Simulation summary

We ran HSE on Ba2TlTaO6 [Fm-3m, cubic] and found that its computed E_g (direct) is 4.306 eV.
When Pb5SnS5Te [P3m1] (-3% biaxial strain in the (11-20) plane) is calculated with LAK (remark: doubtful: the gap is so narrow that the bands may be crossed or inverted), the computed E_g (direct) is 0.457 eV.
We ran HSE03 on Ga2BP3 [P3m1, trigonal] and found that its computed E_g (direct) is 1.499 eV.
We ran LDA (VWN) on NaBiS2 [I41/amd] and found that its computed E_g (direct) is 0.891 eV. In the lab, NaBiS2 (alloy, Fm-3m) shows a band gap of 1.4 eV (nanostructure, optical absorption).
We ran DD-r2SCANH on ScSnTe3 [P-31m, trigonal] and found that its computed E_g (direct) is 1.145 eV.
When MgPb4Se2Te3 [R3m] is calculated with HSE, the computed E_g (direct) is 1.504 eV.
We ran vdW-DF3-opt2 on TlKCl2 [R-3m] and found that its computed E_g (direct) is 3.535 eV.
When LiLuS2 [R-3m] is calculated with LDA, the computed E_g (direct) is 2.911 eV.
We ran HISS on ordered PbSe0.8Te0.2 [R-3m, rhombohedral] (at 6 GPa) and found that its computed E_g (direct) is 0.584 eV.
We ran GGA-PBEsol on Li3PS4 [I-42m, tetragonal] and found that its computed E_g (direct) is 2.795 eV.
We ran HSE on Sr2SeH2 [I4/mmm, tetragonal] (+6.75% shear strain between [110] and [001]) and found that its computed E_g (direct) is 3.297 eV.
We ran WC on sphalerite ZnTe (+2.25% shear strain between [110] and [001]) and found that its computed E_g (direct) is 1.140 eV. As measured, unstrained ZnTe (cubic, F-43m) has a band gap of 2.26 eV (300 K).
When YInN2 [Pmn21] is calculated with TPSSh, the computed E_g (direct) is 1.784 eV.
When Na2CdPbS2Se2 [Fmm2, orthorhombic] is calculated with AM05, the computed E_g (direct) is 0.259 eV.
We ran AM05 on ordered In0.2Al0.8Sb [Imm2, orthorhombic] (-1.5% biaxial strain in the (001) plane) and found that its computed E_g (direct) is 1.032 eV.
When ordered MgS0.25Se0.75 [Pm-3m, cubic] (at 9 GPa) is calculated with DD-PBE0, the computed E_g (direct) is 3.100 eV.
We ran M06-SX on NaZnSeH [R-3m, rhombohedral] (-1.5% biaxial strain in the (11-20) plane) and found that its computed E_g (direct) is 3.668 eV.
When BiAlF6 [R-3, rhombohedral] (at 4 GPa) is calculated with HSE, the computed E_g (direct) is 7.063 eV.
We ran HSE12s on ordered PtS0.75Se1.25 [P3m1, trigonal] and found that its computed E_g (direct) is 1.063 eV.
When CaIn2SnO6 [R3, rhombohedral] (+1.5% biaxial strain in the (10-10) plane, other dimensions held) is calculated with r2SCAN+D3(BJ), the computed E_g (direct) is 2.312 eV.
We ran GGA-PBEsol on LiMgGaO3 [Imm2, orthorhombic] (on the lattice of LiMgInO3) and found that its computed E_g (direct) is 2.495 eV.
We ran HSE12s on Y3Sc2Ga2N7 [I4/mmm] (on the lattice of Y3Sc2In2N7) and found that its computed E_g (direct) is 1.358 eV.
When In4GaPAs4 [R3m, rhombohedral] (+4.5% biaxial strain in the (0001) plane, other dimensions held) is calculated with HSE, the computed E_g (direct) is 0.241 eV.
We ran evGW@r2SCAN on RbK2Br3 [P-3m1, trigonal] and found that its computed E_g (direct) is 7.878 eV.